DFT results

With r2SCAN meta-GGA, we obtain for SnTiCaSrO₆ (No. 47) (external pressure of 2.5 GPa) a volume of 12.3 Å³ per atom.
Calculations on MgCd3Zn2O6 (P3m1) (P3m1 order with 25% unlike pairs) with GGA-PBE yield a unit-cell parameter a of 3.446 Å, a lattice parameter c of 17.06 Å, a mass per unit volume of 5.570 g/cm^3 and a ⟨d_NN⟩ of 2.061 Å.
Calculations on HfTiO4 (P21/c) with WC yield a volume of 11.4 Å³ per atom.
With PET-OMat-S (machine-learned potential), we obtain for Ta2NbC3 (P-6) an elastic stiffness c44 of 122.4 GPa, a VRH Poisson's ratio of 0.293, a polycrystalline longitudinal elastic wave velocity v_l of 6.110 km/s, a polycrystalline transverse sound velocity of 3.305 km/s and a Debye characteristic temperature from elastic data of 475.5 K.
Calculations on Li2In2SeS3 (C2) with r2SCAN meta-GGA yield a volume of 23.7 Å³ per atom.
Calculations on NiPdCoMn (No. 25) ((010) biaxial strain, ε_∥ = +2%, ε_⊥ = 0) with GGA-PBEsol yield a total magnetic moment per atom of 1.56 μB per atom.
With SevenNet-l3i5 (machine-learned potential), we obtain for BaYAs (I4/mmm) a volume of 29.3 Å³ per atom.
With r2SCAN meta-GGA, we obtain for Al₄Hf₈CN₃ (No. 164) a DOS near E_F (about ±0.4 eV) of 0.324 states/eV per atom.
With GGA-PBEsol, we obtain for ilmenite-type LiNbO3 (R-3) a harmonic mean of the directional hole effective masses of 1.715 m0.
With LAK, we obtain for TiHf₂CN₂ (No. 44) a DOS near E_F (about ±0.2 eV) of 0.301 states/eV per atom.
With GGA-PBEsol, we obtain for ZrHf₂O₆ (No. 139) (external pressure of 8 GPa) a m_e* of 0.85 m0.
With PET-OMat-S (machine-learned potential), we obtain for Cd₂SrAs₂ (No. 164) a volume of 26.5 Å³ per atom.
With GGA-PBE, we obtain for ordered In₀.₆Ga₀.₄P₀.₂Sb₀.₈ (No. 160) an enthalpy of formation of -0.13 eV atom⁻¹.
With GGA-PBE, we obtain for LuLaO₃ (No. 156) (remark: without LO-TO splitting) a highest Γ-point phonon frequency of 512 cm^-1.
Calculations on ZrSi₃C₄ (No. 160) with DFT-LDA yield a DOS near E_F (about ±0.2 eV) of 0.245 states/eV per atom.
Calculations on Mo₃O (No. 163) with MS2 yield a DOS near E_F (about ±0.4 eV) of 0.772 states/eV per atom.
With GGA-PBE, we obtain for InCu₄Mn (No. 186) a volume of 14.2 Å³ per atom.
Calculations on Cu3Se2Te (P3m1) with GGA-PBE yield a DOS near E_F (about ±0.4 eV) of 0.357 states/eV per atom.
Measurements on ScBO3 (R-3c) find a volume of 9.93 Å³/atom (diffraction). With GGA-PBE, we obtain for calcite-type ScBO₃ a volume of 10.2 Å³ per atom.
With r²SCAN+D3(BJ), we obtain for Ga2SeS (P63mc) (-1.5% biaxial strain in the (0001) plane) a harmonic mean of the directional hole effective masses of 0.418 m0, a strain energy per atom of 5.067 meV per atom and an average in-plane stress (tensile positive) of -2.230 GPa.
Calculations on Ti₂WRuO₈ (No. 8) with PET-MAD-S 1.6 (machine-learned potential) yield a frequency of the lowest Γ-point optical mode (negative values denote imaginary frequencies) of 78.36 cm^-1.
In the lab, Al5Mo (R-3c) shows a volume of 15.47 Å³/atom (diffraction). With EAM (force field), we obtain for Al₅Mo (No. 167) (remark: doubtful: it relaxed to a cell whose proportions differ from the given one's by over 8%) a volume of 17.0 Å³ per atom.
Calculations on AgCu3O8 (Amm2) with r2SCAN meta-GGA yield a calculated band gap of 0.00 eV.
With SevenNet-l3i5 (machine-learned potential), we obtain for ordered SnZr₀.₅Ti₀.₅O₃ (No. 123) a G_H of 72.44 GPa, a polycrystalline Young's modulus (Hill) of 189.2 GPa, an elastic stiffness c11 of 260.3 GPa, an elastic stiffness c12 of 137.6 GPa, an elastic stiffness c13 of 95.73 GPa and an elastic stiffness c33 of 282.3 GPa.
Calculations on PbCaF₄ (No. 166) with DFT-LDA yield a volume of 14.4 Å³ per atom.
With PBE+D3(BJ), we obtain for Ta₂HfS₅Se (No. 156) a volume of 19.9 Å³ per atom.
With GGA-PBE, we obtain for wurtzite GaAs ((101̄0) biaxial strain, ε_∥ = +2%, ε_⊥ = 0) a frequency of the lowest Γ-point optical mode (negative values denote imaginary frequencies) of 58.11 cm^-1.
Calculations on SiIn (No. 119) with GGA-PBEsol yield a volume of 20.9 Å³ per atom.
With GGA-PBEsol, we obtain for LiBiO3 (R-3) a volume of 12.5 Å³ per atom.
Measurements on unstrained LuBO3 (R-3c) find a volume of 11.31 Å³/atom (diffraction). With PBE+D3(BJ), we obtain for calcite-type LuBO₃ (-1% equibiaxial strain in (0001)) a volume of 11.3 Å³ per atom.
With MACE-MPA-0 (machine-learned potential), we obtain for Cu₆WZr (No. 25) a volume of 13.6 Å³ per atom.
Calculations on Ga₂Fe₃Mn₃ (No. 12) (+1.6% equibiaxial strain in (010)) with GGA-PBEsol yield a DOS near E_F (about ±0.2 eV) of 0.925 states/eV per atom, a spin polarisation in the vicinity of the Fermi level of 1.78 %, a maximum atom-resolved spin moment of 1.949 Bohr magnetons, a strain energy per atom of 1.666 meV per atom and an average in-plane stress (tensile positive) of 1.255 GPa.